Q: What does PET-MAD-S 1.6+D3(BJ) (machine-learned potential) give for In4TeSe2S [P3m1]?
A: The formation energy is -0.62 eV per atom.

Task: estimate the PBEsol result for HgMg₂O₃ [Immm] (remark: doubtful: it includes the strain energy of another functional's geometry).
Answer: formation energy -1.98 eV per atom

Q: What does PBEsol give for SnSi3 [Fmm2]?
A: The formation energy is 0.19 eV per atom.

Q: What does PBE give for ordered Zr₀.₅Hf₀.₅N [Pmmn] (on the lattice of ZrTiN2)?
A: The mean distance to the nearest neighbour is 2.196 Å and the mean distance from the Hf site to its 6 nearest neighbours is 2.202 Å.

Task: estimate the PBE+rVV10L result for PbGeTi2O6 [I4mm].
Answer: calculated smallest direct gap 2.522 eV

Task: estimate the WC result for MoTi₃Si₃Ge [Pmm2] (+1.6% biaxial strain in the (100) plane).
Answer: density of states within about 0.2 eV of the Fermi level 0.615 states/eV per atom

Task: estimate the PBE result for Ga₃PAsSb [Cm] (on the lattice of In3PAsSb).
Answer: mean distance to the nearest neighbour 2.641 Å and mean distance from the Ga site to its 4 nearest neighbours 2.712 Å

Q: What does PET-OMAD-S (machine-learned potential) give for AlB₂N₃ [Cm] (-1% uniaxial strain along [001])?
A: The volume is 8.6 Å³ per atom.

Task: estimate the MACE-MPA-0 (machine-learned potential) result for NiCo₂Fe [P4/mmm].
Answer: formation energy -0.01 eV per atom

Q: What does r²SCAN give for AlInO₃ [Pm-3m]?
A: The density of states within about 0.2 eV of the Fermi level is 0.162 states/eV per atom, the shear modulus (Hill average) is 102.5 GPa, the Young's modulus (Hill average) is 263.7 GPa, the elastic constant C11 is 322.9 GPa, the elastic constant C12 is 147.2 GPa and the elastic constant C44 is 113.6 GPa.

Task: estimate the PBE result for CuCo₇Ta₄ [C2/m] (+1% biaxial strain in the (100) plane, other dimensions held).
Answer: calculated band gap 0.00 eV

Task: estimate the LDA result for a sheet of In5GaSe6 (+4.8% biaxial strain in its plane).
Answer: ionization energy 5.87 eV

Task: estimate the vdW-DF2 result for Sn₃Cu₅Ni₄ [P3m1].
Answer: volume 15.3 Å³ per atom

Task: estimate the LDA result for Ni₃Pd [Cmmm].
Answer: magnetic moment 0.55 μB per atom
Measurements on Ni0.75Pd0.25 (alloy, Fm-3m) find a saturation moment per atom of 0.59 μB.

Task: estimate the GFN1-xTB (tight binding) result for an isolated sheet of ordered W₀.₅Mo₀.₅S₂ (-0.75% uniaxial strain in its plane, at right angles to a shortest lattice vector).
Answer: energy relative to the unstrained cell 0.508 meV/atom and uniaxial stress, positive in tension -0.731 N/m

Task: estimate the PBE0@PBE result for MgSn4S3Se2 [Cm].
Answer: calculated smallest direct gap 1.312 eV

Task: estimate the PBE result for wurtzite magnesium oxide (+5.4% shear strain between [1-100] and [0001]).
Answer: mean distance to the nearest neighbour 1.985 Å, shortest distance from O to its first shell of neighbours 1.985 Å and longest distance from O to its first shell of neighbours 2.005 Å

Q: What does SevenNet-0 (machine-learned potential) give for InB₃Al₂N₆ [P3m1]?
A: The shear modulus (Hill average) is 77.45 GPa, the Young's modulus (Hill average) is 205.1 GPa, the elastic constant C11 is 269.8 GPa, the elastic constant C12 is 154.7 GPa, the elastic constant C13 is 102.9 GPa and the elastic constant C33 is 525.5 GPa.

Task: estimate the rev-vdW-DF2 result for ZrPt2Se6 [P-3m1].
Answer: formation energy -0.71 eV per atom

Q: What does PET-OMAD-S (machine-learned potential) give for PdWGe [P-62m]?
A: The bulk modulus is 228 GPa.

Task: estimate the PBE result for YRe2SiC [Cmcm] (at 2 GPa).
Answer: density of states within about 0.2 eV of the Fermi level 0.441 states/eV per atom

Q: What does MACE-MPA-0+D3(BJ) (machine-learned potential) give for ordered Ge₁.₅Si₁.₅N₄ [Pm] (+1.5% biaxial strain in the (001) plane)?
A: The volume is 11.6 Å³ per atom.

Task: estimate the HSE06@PBE result for Cs4SnS4 [P-43m].
Answer: calculated band gap 3.20 eV

Task: estimate the LAK result for AlCuRh [P3m1] (at 9 GPa).
Answer: density of states within about 0.2 eV of the Fermi level 0.429 states/eV per atom and mean Fermi velocity 5.983 10⁵ m/s